Computed values

## ordered SrS0.2Se0.8 (space group #139), neutral Se vacancy (V_Se) (site 2 of 2), supercell size: 30 atoms
DFT (r2SCAN) results
computed largest energy gap near the Fermi level: 1.943 eV
computed E_LUMO − E_HOMO: 0.192 eV

## GaBiTe2 (space group #166), Te-site S (S_Te), 1/14 substitution
hybrid DFT (HSE06) results
computed largest energy gap near the Fermi level: 0.549 eV
computed E_LUMO − E_HOMO: 0.549 eV

## Na2PdSe2 (space group #36), Se-site Cl (Cl_Se) (site 2 of 2), 12.5% Cl doping
hybrid DFT (HSE06) results
remark: doubtful: a missing or small moment may come from starting with too little spin, or none
computed largest energy gap near the Fermi level: 0.737 eV
computed E_LUMO − E_HOMO: 0.000 eV
total spin moment per cell: 0.000 Bohr magnetons
maximum site-projected spin moment: 0.000 Bohr magnetons

## γ-InSe (space group R3m), Ta substituting for Se (site 2 of 2), 1 in 14
GAM results
computed largest energy gap near the Fermi level: 0.705 eV
computed E_LUMO − E_HOMO: 0.027 eV
expt.: undoped InSe (R3m): band gap 1.35 eV (at an unstated temperature, from exciton peaks in transmission)

## CuN3C3H4Cl (space group #2), neutral Cu self-interstitial (Cu_i), supercell size: 24 atoms
r2SCAN+D3(BJ) results
computed largest energy gap near the Fermi level: 1.120 eV
computed E_LUMO − E_HOMO: 0.379 eV

## Cu2NiSiO5 (space group C2/m), neutral Ni interstitial, 36-atom cell
hybrid DFT (HSE06) results
remark: doubtful: the run may have ended in a false, metastable or unconverged electronic or spin state
computed largest energy gap near the Fermi level: 2.015 eV
computed E_LUMO − E_HOMO: 2.015 eV
total spin moment per cell: 14 Bohr magnetons

## CsH2SI (space group P21/m)
DFT (r2SCAN) results
computed largest energy gap near the Fermi level: 4.277 eV
computed E_LUMO − E_HOMO: 4.277 eV

## MgO2 (space group Pa-3), Nb substituting for Mg, 1 in 8
mBJ results
computed largest energy gap near the Fermi level: 4.073 eV
computed E_LUMO − E_HOMO: 4.073 eV
expt.: MgO2 (Pa-3): optical gap 4.41 eV (nanostructure, UV-Vis absorption)

## Rb3MgH5 (space group #140), Mg-site Au (Au_Mg), 1/4 substitution
DFT (r2SCAN) results
computed largest energy gap near the Fermi level: 1.341 eV
computed E_LUMO − E_HOMO: 0.470 eV

## Bi2O2Se (space group #139)
hybrid DFT (HSE06) results
computed largest energy gap near the Fermi level: 1.105 eV
computed E_LUMO − E_HOMO: 1.105 eV

## Sr3Sn2O7 (space group #63), Sr-site Ba (Ba_Sr) (5-fold site), 1/12 substitution
DFT (LDA) results
computed largest energy gap near the Fermi level: 2.330 eV
computed E_LUMO − E_HOMO: 2.330 eV

## Cu2HgSiS4 (space group #31)
GW (G₀W₀@r2SCAN) results
computed largest energy gap near the Fermi level: 0.997 eV
computed E_LUMO − E_HOMO: 0.997 eV